Crystal & Symmetry & System & Theory & Remark & Result & experimental value \\
\hline
CaZnZr$_2$O$_6$ & P4/mmm & - & rigid-ion Morse (force field) & - & elastic stiffness constant C$_{44}$ 58.86 GPa; VRH Poisson's ratio 0.278; aggregate compressional wave velocity V$_P$ 8.267 km s⁻¹; speed of sound (shear waves, polycrystal) 4.582 km s⁻¹; θ$_D$ from elastic constants 630.1 K & - \\
YInGaN$_3$ & C2/m & under 3 GPa pressure & DFT (PBE) & - & calculated energy gap 0.7 eV & - \\
Ti$_5$NbN$_6$ & P$\bar{3}$m1 & - & GFN1-xTB (tight binding) & - & lowest zone-center optical phonon frequency (negative if imaginary) 72.83 1/cm & - \\
NaMnH$_3$ & Pm$\bar{3}$m & -1.5% (111) biaxial strain & DFT (PBEsol) & not the ground state & volume 10 Å³/atom & - \\
Zn$_2$Cd$_4$SeTe$_5$ & Pmm2 & +2.4% biaxial (010) strain at constant perpendicular cell length & r2SCAN meta-GGA & - & hole conductivity effective mass (directional harmonic mean) 0.212 mₑ; average in-plane stress (tensile positive) 2.249 GPa & - \\
AlB3P4 & Pmm2 & - & GFN1-xTB (tight binding) & - & volume 19 Å³/atom & - \\
SrWO3 & Pm-3m & on the lattice of BaWO3 & DFT (PBEsol) & - & bulk modulus B$_0$ 177 GPa & - \\
Zn$_2$Mn$_3$SbO$_8$ & P6$_3$mc & - & r2SCAN meta-GGA & - & net magnetic moment μ 0.0 Bohr magnetons per atom & - \\
HfTiSi$_4$ & F222 & - & DFT (PBE) & - & a 4.941 Å; unit-cell parameter b 8.472 Å; c-axis length 8.752 Å; mass per unit volume 6.141 g/cc; mean nearest-neighbour (NN) spacing 2.594 Å; shortest center-to-vertex distance in the Si coordination polyhedron 2.577 Å & - \\
Heusler FeCo$_2$In & Fm$\bar{3}$m & uniaxially strained by +1% along [111] & PET-OMat-S (machine-learned potential) & - & volume 13 Å³/atom & unstrained FeCo2In (Fm-3m): volume = 11.67 Å³/atom (diffraction) \\
Al$_4$NP$_2$Sb & P$\bar{4}$m2 & - & PET-OMAD-S (machine-learned potential) & - & bulk modulus B$_0$ 89 GPa & - \\
NaCuMgTe$_2$ & P$\bar{4}$m2 & - & PBE+D3(BJ)+SOC & - & CBM effective mass 0.12 mₑ & - \\
Cd$_2$Cl$_3$Br & P3m1 & - & PBE+D4 & - & CBM effective mass 0.35 mₑ & - \\
Ni2AlSb & P4mm & +3% biaxial strain in the (100) plane & DFT (PBE) & - & volume 15 Å³/atom & - \\
CdMg$_4$O$_5$ & I$\bar{4}$m2 & -2.4% (001) biaxial strain & B3LYP & - & calculated min. direct gap 3.736 eV & - \\
Cs$_2$Co$_3$SnF$_{12}$ & R$\bar{3}$m & - & PBE+U & - & highest spin magnetic moment among all atomic sites 2.790 μ_B & - \\
PtSeS & P-3m1 & - & PBE+D3(BJ) & - & volume 18 Å³/atom & - \\
VCuCl$_2$F & C2/m & under 6 GPa pressure & WC+U & - & highest spin magnetic moment among all atomic sites 2.284 μ_B & - \\
Ta$_5$NbC$_3$N$_3$ & Imm2 & - & DFT (PBEsol) & - & average DOS within approximately ±0.4 eV of the Fermi level 0.323 states/eV per atom & - \\
Ca$_4$PI$_5$ & I4/mmm & - & PBE+D3(BJ) & - & calculated min. direct gap 1.984 eV & - \\
NaAgB2S4 & I422 & on the lattice of NaAgB2Se4 & DFT (PBEsol) & - & calculated min. direct gap 1.259 eV & - \\
NbWTa2S3Te3Se2 & P3m1 & -3% biaxial strain in the (0001) plane & rVV10 & doubtful & elastic strain energy 23.30 meV per atom & - \\
Sc$_2$O$_3$ & C2/m & - & DFT (PBEsol) & - & volume 12 Å³/atom & Sc2O3 (Ia-3): volume = 11.89 Å³/atom (296 K, diffraction) \\
Ti$_3$Nb$_2$Cr$_3$N$_8$ & Pm & - & SevenNet-0 (machine-learned potential) & - & lowest zone-center optical phonon frequency (negative if imaginary) 38.09 1/cm & - \\